Computed values

compound & space group & case & observed & method & remark & highest zone-center phonon frequency [cm-1] \\
\hline
Cu$_{5}$ZnP$_{2}$BiAs & No. 38 & - & - & GGA-PBE & without LO-TO splitting & 322 \\
ScBiO$_{3}$ & No. 155 & - & - & GGA-PBE & without LO-TO splitting & 553 \\
Ti2SiGe & Pmmm & - & - & DFT-LDA & without LO-TO splitting & 375 \\
ZrTiCo$_{2}$Bi$_{2}$ & No. 115 & - & - & r²SCAN & without LO-TO splitting & 250 \\
α-cristobalite-like CO$_{2}$ & No. 92 & - & CO2 (alpha-CO2 (cubic), Pa-3): highest zone-centre phonon 2344 cm⁻¹ (film, 65 K, infrared transmission spectroscopy) & GGA-PBEsol & without LO-TO splitting & 1242 \\
TaSe$_{2}$ & - & free-standing 2D crystal, -2% in-plane uniaxial strain perpendicular to the shortest lattice vector & - & GGA-PBEsol & without LO-TO splitting & 263 \\
Sr$_{2}$CP$_{2}$Cl$_{2}$ & No. 12 & - & - & DFT-LDA & without LO-TO splitting & 1307 \\
rock-salt ZrN & - & (001) plane strained biaxially by +1.2% & - & PET-MAD-S 1.6 (machine-learned potential) & without LO-TO splitting & 483 \\
Cs2SnI6 & Fm-3m & - & - & GGA-PBEsol & without LO-TO splitting & 158 \\
tetragonal Al2 Ga1 In1 P4 & P-4m2, tetragonal & - & - & GGA-PBE & without LO-TO splitting & 443 \\
InTe & No. 194 & - & - & PBEsol+D3(BJ) & without LO-TO splitting & 216 \\
rock-salt NaBr & - & +3% strain applied along the [001] axis & NaBr (Fm-3m): highest zone-centre phonon 135 cm⁻¹ (film, far-infrared transmission) & PBEsol+D3(BJ) & without LO-TO splitting & 164 \\
3C-SiC & - & -3% strain applied along the [110] axis & unstrained SiC (3C (zinc blende), F-43m): highest zone-centre phonon 797.5 cm⁻¹ (292 K, FTIR reflectance) & Vashishta (force field) & without LO-TO splitting & 938 \\
ordered Ge$_{0.75}$Si$_{0.25}$ & No. 12 & - & - & DFT-LDA & without LO-TO splitting & 469 \\
Cu2ZnSiO4 & P-3m1 & - & - & SevenNet-l3i5 (machine-learned potential) & without LO-TO splitting & 743 \\
TiTa$_{8}$AlC$_{6}$ & No. 187 & - & - & MACE-MPA-0 (machine-learned potential) & without LO-TO splitting & 641 \\